{"compound": "SrPtGe3", "space_group": "I4mm", "method": "DFT-r2SCAN", "average volume per atom [A^3/atom]": 21}
{"compound": "SrMg3In2 intermetallic", "space_group": "C2/m, #12", "method": "r2SCAN+rVV10", "average volume per atom [A^3/atom]": 27}
{"compound": "S3TeTl2", "space_group": "Pnma, #62", "method": "DFT-r2SCAN", "average volume per atom [A^3/atom]": 29, "experiment": "volume 27.41 Å³/atom (293 K, diffraction)"}
{"compound": "double perovskite Ba2O6SbY", "method": "DFT-r2SCAN", "average volume per atom [A^3/atom]": 15}
{"compound": "Na2Bi intermetallic", "space_group": "Immm, #71", "method": "DFT-r2SCAN", "average volume per atom [A^3/atom]": 28}
{"compound": "GeO6Se2", "space_group": "P2_1/c, #14", "method": "r2SCAN+D4", "average volume per atom [A^3/atom]": 14}
{"compound": "scandium zirconium oxide Sc2Zr5O13", "space_group": "R3, #146", "method": "DFT-PBEsol", "average volume per atom [A^3/atom]": 11}
{"compound": "Zr36Co intermetallic", "space_group": "P-6m2, #187", "system": "non-spin-polarized", "method": "DFT-r2SCAN", "average volume per atom [A^3/atom]": 23}
{"compound": "Fe-langasite Fe3NbO14Si2Sr3", "method": "DFT-HSE06", "average volume per atom [A^3/atom]": 13}
{"compound": "SSb2Te2", "space_group": "R-3m, #166", "method": "optB86b-vdW", "average volume per atom [A^3/atom]": 30}
{"compound": "orthorhombic Nd2S3", "method": "HSE06+D3", "average volume per atom [A^3/atom]": 23}
{"compound": "titanium chromium arsenide TiCrAs", "space_group": "P-62m, #189", "system": "non-spin-polarized", "method": "DFT-r2SCAN", "average volume per atom [A^3/atom]": 14}
{"compound": "zinc molybdenum oxide Zn2Mo3O8", "space_group": "P6_3mc, #186", "method": "DFT-HSE06", "average volume per atom [A^3/atom]": 11, "experiment": "volume 10.94 Å³/atom (diffraction)"}
{"compound": "C2GeTa3", "space_group": "P6_3/mmc, #194", "method": "DFT-r2SCAN", "average volume per atom [A^3/atom]": 13}
{"compound": "SmCd2Pb intermetallic", "space_group": "P4/mmm, #123", "method": "r2SCAN+rVV10", "average volume per atom [A^3/atom]": 25}
{"compound": "Sc2TiPt3 intermetallic", "space_group": "Immm, #71", "method": "DFT-PBEsol", "average volume per atom [A^3/atom]": 17}